First-principles data

Calculations on a neutral Al vacancy in Zn2GaAl3O8 (R-3m) (28-atom cell) with PBEsol yield a net spin magnetization integrated over the cell of 3 Bohr magnetons and a largest atomic spin magnetic moment of 0.427 Bohr magnetons.
Calculations on a (11-20) slab of rhombohedral GaInNAs (R3m) (film thickness 3.7 Å) with PBE+D3(BJ) yield an E_vac − E_VBM of 5.19 eV.
Calculations on a (11-20) slab of δ-tungsten mononitride (P-6m2) (film thickness 8.5 Å) with PBEsol yield a work function Φ of 4.54 eV. As measured, WN (phase not stated) has a work function of 5 eV (capacitor top electrode material).
With PBE+D3, we obtain for a (11-20) slab of trigonal AlInN2 (P3m1) (film thickness 8.3 Å) (remark: doubtful: it includes the strain energy of another functional's geometry) a surface energy σ of 1.55 J/m2.
Calculations on a neutral O vacancy (4-fold site) in Hf2ZrTiO8 (I-42m) (24-atom cell, from the pure elements) with MACE-MPA-0+D3(BJ) (machine-learned potential) yield a defect formation energy of 5.40 eV.
Calculations on Se substituting for Br in a sheet of AuBr (1 in 18) with LDA yield a work function Φ of 5.11 eV.
With PET-OMat-S (machine-learned potential), we obtain for a (11-20) slab of trigonal Zn2SSe (P3m1) (film thickness 7.9 Å) a surface energy σ of 0.30 J/m2.
With PBE+D3, we obtain for a neutral tin monovacancy (next to 3 S and 3 Se) in trigonal Sn2S2SeTe (P3m1) (24-atom simulation cell, with respect to the elemental phases) a defect formation energy of 2.81 eV.
With PBEsol, we obtain for a sulfur-on-arsenic substitution in orthorhombic Zn3Rb2GeAs4 (C222) (12.5% S doping) a density of states within about 0.4 eV of the Fermi energy of 0.165 states/eV per atom.
With PBE, we obtain for a thin (11-20)-oriented layer of AlCaSi (thickness: approx. 10 Å, indexing: ordered cell) a lattice constant a of 4.377 Å, a lattice constant b of 7.298 Å, a mean NN distance of 2.696 Å and a thickness between the outermost atoms of 8.844 Å.
Calculations on a (110) slab of chalcopyrite zinc tin diarsenide (film thickness 4.1 Å) with HSE06 yield a calculated band-gap energy of 1.56 eV. Experiment gives bulk ZnSnAs2 (I-42d) a band gap of 0.7 eV (polycrystal, thermal gap from Arrhenius slope of high-temperature conductivity).
With PBEsol, we obtain for a neutral Li interstitial in GeSi3O8 (Cmmm) (24-atom cell) a calculated largest spacing between adjacent energy levels near the Fermi level of 3.680 eV and a calculated HOMO-LUMO energy gap ΔE_HL of 0.000 eV.
With HSE06@PBE, we obtain for a sheet of PbGe3Se4 a calculated band-gap energy of 1.61 eV.
With PBE, we obtain for a zinc-on-cobalt substitution in trigonal PdCo2 (P-3m1) (12.5% Zn doping) a lattice constant a of 2.651 Å, a unit cell dimension c of 6.314 Å, a mean dopant–neighbour distance over the 12 closest atoms of 2.624 Å and a change in cell volume per atom of 1.911 %.
With MACE-MPA-0 (machine-learned potential), we obtain for orthorhombic Al2LuLaO6 (Imm2) a heat of formation of -3.45 eV/atom.
With r2SCAN, we obtain for a germanium-on-aluminum substitution in wurtzite aluminium arsenide (P6_3mc) (1 out of 18) a calculated largest spacing between adjacent energy levels near the Fermi level of 0.883 eV and a calculated HOMO-LUMO energy gap ΔE_HL of 0.000 eV. As measured, undoped AlAs (F-43m) has a band gap of 2.17 eV (298 K).
With GLLB-SC, we obtain for beta-AlGaO3 a calculated lowest direct bandgap of 6.236 eV. When AlGaO3 (alloy, R-3c) is measured, the band gap is 6.45 eV (film, XPS energy-loss onset).
Calculations on a (100) slab of tetragonal lithium zinc thiophosphate (LiZnPS4) (I-4) (film thickness 8.6 Å) with HSE06@PBE yield an E_vac − E_VBM of 7.01 eV.
Calculations on a neutral arsenic monovacancy (site 3 of 3) in trigonal Al2PAs (P3m1) (calculated in a cell of 48 atoms) with PBEsol (remark: doubtful: the moment doesn't fit the electron count, so bands are partly filled on this k-mesh) yield a net spin magnetization integrated over the cell of 0.778 Bohr magnetons and a largest atomic spin magnetic moment of 0.051 Bohr magnetons.
Calculations on HfTi3 (P63/mmc) with PET-OMat-S (machine-learned potential) yield an atomic volume of 18.6 Å3/atom.
Calculations on a neutral tellurium monovacancy (site 2 of 2) in monoclinic Mg6SeSTe4 (C2/m) (calculated in a cell of 36 atoms) with r2SCAN yield a calculated largest spacing between adjacent energy levels near the Fermi level of 0.706 eV and a calculated HOMO-LUMO energy gap ΔE_HL of 0.706 eV.
Calculations on trigonal TiSnO4 (P312) with B3LYP yield a calculated band-gap energy of 5.29 eV.
With rSCAN, we obtain for orthorhombic Pt2GeSi (Pmn2_1) (remark: doubtful: it includes the strain energy of another functional's geometry) a heat of formation of -0.55 eV/atom.
With PBEsol, we obtain for an aluminum-on-silicon substitution (site 1 of 5) in monoclinic GeSi5N8 (Pm) (10% Al doping) (remark: doubtful: the moment doesn't fit the electron count, so bands are partly filled on this k-mesh) a net spin magnetization integrated over the cell of 0.671 Bohr magnetons and a largest atomic spin magnetic moment of 0.118 Bohr magnetons.
With r2SCAN, we obtain for a neutral nitrogen monovacancy (site 2 of 3) in orthorhombic Zr2Hf3N5 (Immm) (30-atom simulation cell, with respect to the elemental phases) (remark: doubtful: it includes the strain energy of another functional's geometry) a defect formation energy of 3.64 eV.
Calculations on Ag substituting for Mg in Cs2Mg2Br3I3 (P-6m2) (1 in 6) with PBE yield a net spin magnetization integrated over the cell of 1 Bohr magnetons and a largest atomic spin magnetic moment of 0.184 Bohr magnetons.
With LDA, we obtain for triclinic Mg4Ge2SnSiN8 (P1) a calculated band-gap energy of 2.70 eV.
Calculations on Cd substituting for Ga in Zr3Nb2Ga3 (P63/mcm) (1 in 12) with r²SCAN+rVV10 (remark: doubtful: it includes the strain energy of another functional's geometry) yield an energy of substitution of 2.06 eV.
With r2SCAN, we obtain for a neutral C-on-Si antisite (site 2 of 4) in Si6C5Ge (Pmm2) (48-atom cell) a density of states within about 0.4 eV of the Fermi energy of 0.065 states/eV per atom.
With LDA, we obtain for a (101) slab of tetragonal NiCoSi4 (P4/mmm) (film thickness 9.2 Å) a work function Φ of 5.17 eV.
Calculations on a (11-20) slab of wurtzite aluminium nitride (P6_3mc) (film thickness 6.3 Å) with LDA yield a calculated band-gap energy of 2.74 eV. In the lab, bulk AlN (hexagonal, P63mc) shows a band gap of 6.28 eV (0 K).
Calculations on a (110) slab of tetragonal niobium monophosphide (NbP) (I4_1md) (film thickness 3.5 Å) with PBEsol yield a surface energy σ of 2.42 J/m2.